Calculated properties

1. hexagonal iron germanide [No. 191]: r²SCAN ratio of the second-largest to the largest principal plasma energy 1, planar-surface αs 46 %, visible light transmittance of a film 10 nm thick 22.7 %, plasmonic FOM (−Re ε/Im ε) at 555 nm 0.00, R at 555 nm 54 %, reflectance difference between polarizations at 555 nm 12 points
2. β-tungsten monoboride: Meep, on r²SCAN polarization contrast ratio of the wire grid at a wavelength of 365 nm 25.6 dB, wire grid polariser transmission at 365 nm 65 %
3. LaCo5Ge3 [Pnma]: r²SCAN modulus of rigidity (G) 59 GPa, Young modulus 152 GPa
4. Ir4Cu2B3 [Amm2]: r²SCAN modulus of rigidity (G) 107 GPa, Young modulus 283 GPa
5. MoNi2Rh [Pmm2]: phonons alone in r²SCAN, at 300 K r2SCAN electron mean free path at 300 K, including any spin-orbit correction 4.8 nm, phonon-limited electrical resistivity at 300 K 32.97 uOhm cm
6. Ag2CdZn3Ga2S8 [No. 81]: r²SCAN+rVV10 E_form -0.77 eV atom⁻¹
7. ScCu2 [No. 74]: isotropic Eliashberg theory in r²SCAN isotropic Eliashberg Tc (r2SCAN, SOC-corrected where applicable) 1.3 K
8. Sr7Au5 [No. 12]: r²SCAN modulus of rigidity (G) 12 GPa, Young modulus 33 GPa
9. MgNiIr [P4322]: r²SCAN 300 K resistivity of 8-nm-wide square nanowires calculated with the r²SCAN functional 32.9 uOhm cm
10. CdGe2I6 [No. 162]: r²SCAN+rVV10 net magnetization 0.00 μB per atom
11. ScRu2 [P63/mmc]: linear response in r²SCAN λ 0.87
12. CaNb2O4 [Pbcm]: HSE mean atomic volume 12.4 A^3/atom [measured: volume = 12.55 Å³/atom (diffraction)]
13. BeHgSi2Sb4 [I-4]: r²SCAN largest eigenvalue of κ_lat (r2SCAN, phonon BTE, T = 300 K) 8.07 W m-1 K-1
14. magnesium indium oxide (MgIn2O4) [No. 91]: r²SCAN theoretical Eg 2.10 eV
15. Dy4Tl5 [No. 193]: r²SCAN photon-energy span of the hyperbolic band 0.00 eV, metric chroma (C*) 6, CIE 1976 lightness (L*) 83, colour coordinate a* -1, yellowness (b*) 6, lowest plasma energy ħω_p over all polarisations 2.43 eV
16. Sc5SiSe5 (001) [No. 12]: r²SCAN vacuum work function 4.39 eV
17. Ca2In2Se5 [P-3m1]: r²SCAN+rVV10 mean atomic volume 28.4 A^3/atom
18. Cd5OS4 [I-4m2]: phonons at Γ and the response to a field (r²SCAN+rVV10) static dielectric constant used in AMSET 9.7, effective polar optical phonon energy ħω_po 39 meV
19. BaCaSn [Pnma]: a thermal average over PBEsol's bands (fitted to HSE06's) conduction-band conductivity mass m*σ based on HSE06 band energies 0.275 m_e
20. PbTi3O7 [P21/m]: r²SCAN mean atomic volume 12.2 A^3/atom
21. MgAg2Sn (111) [No. 225]: r²SCAN surface energy 0.55 J m-2
22. Tb3Co2Ge7 [Cmmm]: r²SCAN, from the optical spectrum intraband plasma energy ħω_p 3.91 eV
23. AgAlO2 [P63/mmc]: HSE theoretical Eg 2.88 eV [measured: AgAlO2 (Pna21): band gap = 2.83 eV]
24. orthorhombic Ba2SiO4 [Pnma]: r²SCAN0 mean atomic volume 15.8 A^3/atom [measured: volume = 15.84 Å³/atom (diffraction)]